Task: estimate the PW91 result for orthorhombic scandium lead niobium oxide (ScPb$_2$NbO$_6$) (#38).
Answer: computed largest energy gap near the Fermi level 2.643 eV and computed energy gap between occupied and unoccupied states 2.643 eV
Experimentally, ScPb2NbO6 (alloy, Pm-3m) has a band gap of 3.2 eV (optical absorption edge).

Task: estimate the PBE result for the orthorhombic ordered Ta$_{0.5}$Nb$_{0.5}$P (010) surface (#44) (5.0 Å thick layer).
Answer: workfunction 4.60 eV

Q: What does optB88-vdW give for a neutral missing Si atom (site 8 of 8) in monoclinic Si$_4$C (#8) (30-atom supercell)?
A: The near-Fermi-level density of states (DOS, window half-width ≈ 0.4 eV) is 0.212 states/eV per atom.

Q: What does r²SCAN give for N on the C site in orthorhombic Sn$_2$CGe (#31) (sublattice concentration 1/8) (remark: doubtful: it includes the strain energy of another functional's geometry)?
A: The energy of substitution is -0.49 eV.